Formula, Space group, Case, Method, Remark, Result, measured
ZrTiGe, No. 129, -, HSE06, -, computed electronic band gap 0.00 eV, -
TiSiC2, No. 8, -, PET-OMAD-S (machine-learned potential), without LO-TO splitting, highest phonon wavenumber at q = 0 (without LO–TO splitting) 761 cm^-1, -
Ti2C, No. 164, -, optB88-vdW, doubtful, mean Fermi velocity ⟨vF⟩ 2.420 10⁵ m/s, -
Cs2Na2HgAs2, R-3m, -, LAK, -, volume 39.4 Å³/atom, -
NbPd, No. 123, -, SG4, -, density of states N(E) averaged over approximately EF ± 0.4 eV 0.745 states/eV per atom, -
rhombohedral KNbO3, R3m, -, AM05, -, volume 13.2 Å³/atom, KNbO3 (P4mm): volume 12.98 Å³/atom (diffraction)
VGaO3, No. 148, -, CHGNet 0.3.0 (machine-learned potential), -, volume 10.4 Å³/atom, -
CaCu4Bi2, No. 166, -, r²SCAN+SOC, -, computed electronic band gap 0.00 eV, -
CoSnCl5F, No. 1, at 1 GPa, r2SCAN, -, computed electronic band gap 1.57 eV, -
NaAgCd4Ga2Se8, No. 6, -, PBEsol, -, volume 26.8 Å³/atom, -
In6WO12, No. 148, -, PBE0, -, computed electronic band gap 4.42 eV, -
MgCd2HgS4, Pm, -, rSCAN, -, computed smallest valence-to-conduction band gap at the same k-point 1.488 eV, -
L10 VPt, -, "+2% (001) biaxial strain, out-of-plane dimension fixed", r2SCAN, -, density of states N(E) averaged over approximately EF ± 0.2 eV 0.712 states/eV per atom; mean Fermi velocity ⟨vF⟩ 4.332 10⁵ m/s; elastic strain energy 21.56 meV/atom; mean in-plane stress (negative in compression) 11.51 GPa, -
TaW2N3, P4/mmm, -, PBEsol, -, elastic constant C33 770.8 GPa; elastic constant C44 173.1 GPa; Poisson's ratio (Voigt–Reuss–Hill average) 0.244; isotropic aggregate VP 6.748 km s⁻¹; polycrystalline shear wave velocity 3.928 km s⁻¹; Debye characteristic temperature from elastic data 571.3 K, -
CrCo4, I4/m, -, r²SCAN+rVV10, doubtful, net magnetic moment μ 0.85 μB per atom, -
RbAgZnS2, No. 15, -, DD-RSH-CAM, -, computed smallest valence-to-conduction band gap at the same k-point 2.848 eV, "RbAgZnS2 (alloy, I4/mmm): band gap 2.05 eV (UV-vis diffuse reflectance)"
Cs2RbK3At6, No. 8, -, HSE06, -, volume 54.8 Å³/atom, -
LuScCu2O2Se2, No. 99, -, PBEsol+U+D3(BJ)-ATM, without LO-TO splitting, highest phonon wavenumber at q = 0 (without LO–TO splitting) 568 cm^-1, -
SrIrAl4Si2, No. 123, at the lattice parameters of CaIrAl4Si2, PBEsol, -, phonon-limited in-plane resistivity ρab at room temperature 22.94 μΩ cm; c-axis electron-phonon resistivity at room temperature 39.58 μΩ cm; electron-phonon interaction constant lambda 0.239; mean free path of electrons at room temperature 13.76 nm, -
Pb2Sn2MgTe5, No. 160, -, HSE06, -, computed electronic band gap 0.64 eV, -
Ca3Cu2O5, Immm, -, BLYP, -, volume 12.9 Å³/atom, -
PdPt5Ag2, P2/m, -, PET-OMAD-S (machine-learned potential), -, polycrystalline shear wave velocity 1.800 km s⁻¹; Debye characteristic temperature from elastic data 243.9 K, -
Mg2GeO4, No. 70, -, HSE06, doubtful: it includes the strain energy of another functional's geometry, ΔEf -2.35 eV atom⁻¹, -
Fe3Se4, No. 227, -, PBEsol, not the ground state, "density 6.832 g/cm3; average distance from each atom to its closest neighbor 2.282 Å; a 9.796 Å; ⟨dNN⟩ (Se site, 4-fold coordination) 2.346 Å", "Fe3Se4 (monoclinic, pseudo NiAs type, C2/m): density 6.52 g/cm³ (powder, 293 K, X-ray density from cell, neutron diffraction)"
TaSi4GeC4, Cm, -, PET-OMat-S (machine-learned potential), -, Hill shear modulus 77.27 GPa; VRH Young's modulus 199.7 GPa; Poisson's ratio (Voigt–Reuss–Hill average) 0.292; isotropic aggregate VP 7.006 km s⁻¹; polycrystalline shear wave velocity 3.798 km s⁻¹; Debye characteristic temperature from elastic data 538.9 K, -
ReMoSSe3, No. 156, -, r²SCAN-L, doubtful: it includes the strain energy of another functional's geometry, ΔEf -0.47 eV atom⁻¹, -
Pb7S2SeTe4, No. 160, -, SCAN, doubtful: it includes the strain energy of another functional's geometry, ΔEf -0.48 eV atom⁻¹, -
GeAs2Te4, R-3m, -2.4% uniaxial strain along [1-100], r²SCAN+rVV10, -, elastic strain energy 4.072 meV/atom; σ_uniaxial (tensile > 0) -1.941 GPa, -
In3Ga2B2P7, No. 160, -, PBEsol, -, volume 19.7 Å³/atom, -
rocksaline MgMoN2, -, "[11-20] axis strained by +1.6%, remaining dimensions unchanged", DD-r²SCANH, -, computed smallest valence-to-conduction band gap at the same k-point 2.127 eV, -
TaVWRu, No. 99, "[110] axis strained by -4.5%, remaining dimensions unchanged", PET-MAD-S 1.6 (machine-learned potential), -, lowest ω_opt(Γ) (< 0 if imaginary) 129.3 cm^-1, -
BaZnAgSnGe, No. 44, -, PBEsol, -, lowest ω_opt(Γ) (< 0 if imaginary) 15.63 cm^-1, -